Calculated properties

Li4MoO4 (I4/m) by MACE-MPA-0 (machine-learned potential) => stiffness matrix element C44 27.49 GPa, Poisson's ratio (Hill) 0.310, isotropic aggregate V_P 6.581 km s⁻¹, isotropic aggregate V_S 3.454 km s⁻¹, Debye temperature from elastic constants 512.5 K
Cr2YLaO6 (#146), under 2.5 GPa pressure by DFT (PBE) => average volume per atom 11.4 Å³/atom
GePb8C (#44) by DFT (PBEsol) (remark: doubtful: it includes the strain energy of another functional's geometry) => ΔE_f 0.67 eV per atom
CoCuAg (#107), under 3 GPa pressure by DFT (PBEsol) => net spin moment 0.53 μB/atom
Bi2IBr (#8) by PBE+D3(BJ) => calculated band gap 0.40 eV; vs observed: BiBr0.5I0.5 (alloy, C2/m): band gap = 0.1 eV (77 K, laser ARPES on cleaved)
rocksalt sodium bromide (#225) by DFT (r2SCAN) => calculated min. direct gap 5.028 eV; vs observed: band gap = 7.5 eV (rock-salt, approximate)
GaInO3 (#155), (11-20) biaxial strain, ε = -1% by optB88-vdW (remark: doubtful) => hole conductivity effective mass (directional harmonic mean) 1.304 m₀
PbSiP2 (R3m), at 8 GPa by rVV10 => unit-cell edge length a 3.578 angstrom, cell parameter along the c axis 24.15 angstrom, calculated density 5.529 g/cm3, mean nearest-neighbour distance 2.331 angstrom, shortest Si–neighbor distance in the first coordination shell 2.191 angstrom, d_max from Si to its first coordination shell 2.283 angstrom
Ge2SiC (#160) by MACE-MPA-0 (machine-learned potential) => average volume per atom 16.2 Å³/atom
LiBaAs (P-6m2), +1.2% biaxial strain in the (0001) plane by RPBE (remark: without LO-TO splitting) => highest-frequency Γ mode without LO–TO splitting 350 cm^-1
Sn3Ba3SiGe2 (#155) by SevenNet-0 (machine-learned potential) (remark: without LO-TO splitting) => highest-frequency Γ mode without LO–TO splitting 217 cm^-1
CdCl2 (cadmium chloride) (#166), uniaxially strained by +2% along [11-20], zero transverse strain by HSE06@PBE => calculated min. direct gap 4.824 eV; vs observed: unstrained CdCl2 (R-3m): band gap = 6.4 eV (single crystal, near-normal-incidence reflectance)
Al4LuNa (#6) by PET-MAD-S 1.6 (machine-learned potential) (remark: doubtful: it relaxed to a cell whose proportions differ from the given one's by over 8%) => ΔE_f 0.01 eV per atom
vacancy-ordered double perovskite rubidium hexabromostannate, (110) in-plane biaxial strain of +1%, no out-of-plane cell relaxation by PET-OMat-S+D3(BJ) (machine-learned potential) => strain-induced change in total energy 0.683 meV per atom, mean in-plane stress (negative in compression) 0.302 GPa
Ga3Au (#38), (001) biaxial strain, ε = +4.5% by DFT (PBEsol) => unit-cell edge length a 6.252 angstrom, unit cell dimension b 2.994 angstrom, cell parameter along the c axis 7.847 angstrom, calculated density 9.183 g/cm3, mean nearest-neighbour distance 2.669 angstrom, shortest Ga–neighbor distance in the first coordination shell 2.662 angstrom
SrRuO3 (SRO) (#63) by DFT (PBE) => ΔE_f -1.77 eV per atom